{"formula": "Cd2AsCl", "sg": "P3m1", "case": "(11-20) surface, 8.9 Å film", "xc": "r2SCAN", "theoretical energy gap [eV]": 1.02}
{"formula": "AlNbO4", "sg": "Pnc2", "xc": "HSEsol", "theoretical energy gap [eV]": 4.63}
{"formula": "H-LaBO₃(010)", "sg": "P2₁/m", "case": "5.1 Å thick film", "xc": "HSE06", "theoretical energy gap [eV]": 5.25}
{"formula": "Ba₂BiTaO₆(010)", "sg": "C2/m", "case": "12.2 Å thick film", "xc": "r2SCAN", "theoretical energy gap [eV]": 2.88, "experimental value": "Ba2BiTaO6 (R-3): band gap = 3.2 eV (film, 40 nm, optical absorption)"}
{"formula": "zinc blende Si₀.₅Ge₀.₅(110)", "case": "hydrogen-terminated film, 5.9 Å thick", "xc": "HSEsol", "theoretical energy gap [eV]": 2.15, "experimental value": "Si0.5Ge0.5 (alloy, amorphous): optical gap = 1.43 eV (film, hydrogenated a-Si,Ge:H, about 50 at.% Ge, magnetron sputtered, Tauc plot)"}
{"formula": "InAlP2", "sg": "P-4m2", "case": "(100) surface, 18.0 Å film", "xc": "PBEsol", "theoretical energy gap [eV]": 0.96, "experimental value": "Al0.5In0.5P (alloy, F-43m): smallest direct gap = 2.61 eV (film, 6e+17 carriers per cm³, p-type cladding layer in laser structure, photoreflectance)"}
{"formula": "TaNbP2", "sg": "Imm2", "xc": "HSEsol", "remark": "doubtful: the step to a band edge, which was taken from another method's bands, may not hold here", "theoretical energy gap [eV]": 0.00}
{"formula": "CsCNO(010)", "sg": "Pnma", "case": "9.6 Å thick film", "xc": "PBE", "theoretical energy gap [eV]": 4.36}